DFT (LDA) gives ordered Na0.25Li0.75Br [Pm-3m, #221] an atomic volume of 20.3 Å³/atom. PET-OMAD-S (machine-learned potential) gives InAl2As3 [Pmn21] an atomic volume of 24.5 Å³/atom. WC gives Mg3CdZn2O6 [P3m1, #156] an atomic volume of 12.7 Å³/atom. DFT (LDA) gives PtIr3 [Cmmm] an atomic volume of 14.2 Å³/atom. DFT (r2SCAN) predicts that CsKPdCl4 [Pmmm, #47] has an atomic volume of 33.4 Å³/atom. MACE-MPA-0 (machine-learned potential) gives SrCu5 [F-43m, #216] an atomic volume of 15.9 Å³/atom. Experimentally, SrCu5 (P6/mmm) has a volume of 16.21 Å³/atom (diffraction). MACE-MPA-0+D3(BJ) (machine-learned potential) gives chalcopyrite CdSnAs2 [I-42d] (-0.8% biaxial strain in the (110) plane) an atomic volume of 28.1 Å³/atom. HISS gives Ti2GeN [R-3m, #166] an atomic volume of 12.6 Å³/atom. r2SCAN+rVV10 gives GeZr3O8 [I-42m] an atomic volume of 10.9 Å³/atom. In the lab, GeZr3O8 (I-42m) shows a volume of 10.91 Å³/atom (diffraction). HISS+SOC predicts that ZnN6 [C2] has an atomic volume of 14.7 Å³/atom. hybrid DFT (HSE06) predicts that Zr2CuH2 [I4/mmm, #139] (remark: doubtful: it relaxed to a cell whose proportions differ from the given one's by over 8%) has an atomic volume of 12.5 Å³/atom. DFT (LDA) gives PtN2O2 [R-3m, #166] (+1.5% equibiaxial strain in (0001)) (remark: doubtful: it relaxed to a cell whose proportions differ from the given one's by over 8%) an atomic volume of 12.5 Å³/atom. DFT (r2SCAN) gives Ru2CuAl3 [P4/mmm, #123] an atomic volume of 13.2 Å³/atom. DFT (PBEsol) predicts that NbPtGa [F-43m, #216] (+1% uniaxial strain parallel to [001]) has an atomic volume of 18.0 Å³/atom. DFT (PBEsol) predicts that Ge2Si [P-62m] has an atomic volume of 17.5 Å³/atom. hybrid DFT (HSE06) predicts that V2FeW [P4/mmm, #123] has an atomic volume of 13.0 Å³/atom.